Simulation summary

formula  symmetry  case  functional  remark  result  observed
SnO  Pmn2$_1$, #31  -  PBE+D3(BJ)  -  volume 18.7 Å³/atom  SnO (P4/nmm): volume 17.46 Å³/atom (diffraction)
fcc YH$_3$  -  (001) plane strained biaxially by +2.4%, remaining dimensions unchanged  AM05  -  strain energy 5.458 meV/atom; average in-plane stress (tensile positive) 4.265 GPa  -
zinc-blende GaAs  -  -  DFT (PBEsol)  -  computed energy band gap 0.42 eV  band gap 1.42 eV (300 K, bulk)
delafossite CuInO$_2$  R-3m, #166  -  PET-OMAD-S (machine-learned potential)  -  minimum optical phonon frequency ω$_{min}$ at the Γ point (imaginary modes negative) 116.7 1/cm  -
Cd3Hg2S3Se2  R3m  -  Stillinger-Weber (force field)  -  volume 26.1 Å³/atom  -
ZrSiS  P4/nmm, #129  (110) plane strained biaxially by +1.6%, remaining dimensions unchanged  DFT (r2SCAN)  -  strain energy 8.230 meV/atom; average in-plane stress (tensile positive) 4.667 GPa  -
ordered Cd$_{0.5}$Hg$_{0.5}$S$_{0.5}$Se$_{0.5}$  Pmm2, #25  -  MACE-MPA-0 (machine-learned potential)  -  heat of formation -0.40 eV per atom  -
CoPt2NiSi4  Pm  -  SevenNet-l3i5 (machine-learned potential)  -  volume 13.6 Å³/atom  -
PbSnPAs  R3m, #160  -  PBE+D3(BJ)  -  volume 32.4 Å³/atom  -
AgCu$_4$Al$_5$  C2/m, #12  +3.6% uniaxial strain parallel to [010]  DFT (r2SCAN)  -  maximum distance from Ag to its first-shell neighbors 2.711 Å; mean transverse strain ε$_{trans}$ -1.041 %  -
La2NiP2Se  P-6m2  -  DFT (PBEsol)  -  volume 29.5 Å³/atom  -
ScInN2  P4/mmm  -  DFT (PBE)  doubtful  low-frequency dielectric constant 74.2  -
LaFeO$_3$  R-3c, #167  under 3 GPa  DFT (PBEsol)  -  volume 11.0 Å³/atom  LaFeO3 (Pnma) at ambient pressure: volume 12.14 Å³/atom (275 K, diffraction)
YSc$_2$InN$_4$  Cm, #8  +1.5% uniaxial strain parallel to [100]  DFT (PBEsol)  -  hole effective mass (harmonic mean over directions) 0.413 m_e; strain energy 2.652 meV/atom; uniaxial stress σ (positive in tension) 4.770 GPa  -
Y3AlO6  R3  -3.6% uniaxial strain along [11-20]  DFT (PBE)  -  conduction-band effective mass 0.57 m_e  -
GaAl$_5$P$_2$Sb$_4$  Cm, #8  uniaxial ε_[010] = +4.5%, ε$_⊥$ = 0  DFT (PBEsol)  -  computed lowest direct bandgap 0.318 eV  -
Ag$_2$InSn  P3m1, #156  +2% (0001) biaxial strain  DFT (r2SCAN)  doubtful  D(E) averaged from about 0.2 eV below to about 0.2 eV above E$_F$ 0.335 states/eV per atom  -
K$_2$PbSnBr$_6$  P4/mmm, #123  under 1 GPa  DFT (PBE)  -  volume 39.6 Å³/atom  -
SnGe$_2$  P3m1, #156  -  DFT (PBEsol)  -  computed energy band gap 0.00 eV  -
RbYS$_2$  R-3m, #166  +2% (11-20) biaxial strain  DFT (r2SCAN)  -  computed lowest direct bandgap 3.349 eV  -
FeB-type LaSi  Pnma, #62  -  PET-OMat-S (machine-learned potential)  -  volume 25.6 Å³/atom  volume 25.16 Å³/atom (diffraction)
CdBe$_3$S$_2$Se$_2$  P3m1, #156  under 8 GPa  MACE-MPA-0 (machine-learned potential)  -  volume 16.6 Å³/atom  -
ordered Sc$_{0.25}$In$_{0.25}$Al$_{0.5}$N  I-4, #82  -3% (001) biaxial strain  PET-OMAD-S (machine-learned potential)  -  strain energy 13.57 meV/atom; average in-plane stress (tensile positive) -6.079 GPa  -
MnTe$_2$  Pa-3, #205  -  DFT (LDA)  doubtful  volume 20.0 Å³/atom  volume 27.89 Å³/atom (diffraction)
Pt$_2$PdNiSi$_4$  Pm, #6  under 4 GPa  MACE-MPA-0 (machine-learned potential)  -  volume 14.1 Å³/atom  -
ordered PbZr$_{0.5}$Ti$_{0.5}$O$_3$  Pmm2, #25  +1.12% [100]/[001] shear strain  DFT (PBE)  -  computed energy band gap 2.43 eV  -
TaNb3P4  Cc  Cc order with 38% unlike pairs  DFT (r2SCAN)  -  volume 15.9 Å³/atom  -
ordered Ge$_{0.5}$Si$_{0.5}$AsCl  C2, #5  -  DFT (LDA)  -  heat of formation -0.16 eV per atom  -
MnFeNi$_6$  P4/mmm, #123  -  WC  -  net magnetic moment μ 1.19 μ_B/atom  -
FeSb  P63/mmc  spins alternating (10-10) planes  DFT (r2SCAN)  doubtful: it includes the strain energy of another functional's geometry  energy relative to the ferromagnetically initialized state -131.5 meV per Fe atom  -
RuCu$_3$  P4/mmm, #123  +3% [110]/[001] shear strain  DFT (PBEsol)  -  mean nearest-neighbor separation 2.500 Å; d$_{min}$(Cu–first shell) 2.490 Å; maximum distance from Cu to its first-shell neighbors 2.675 Å  -
NiInSi  I4mm, #107  -  DFT (PBEsol)  -  volume 15.6 Å³/atom  -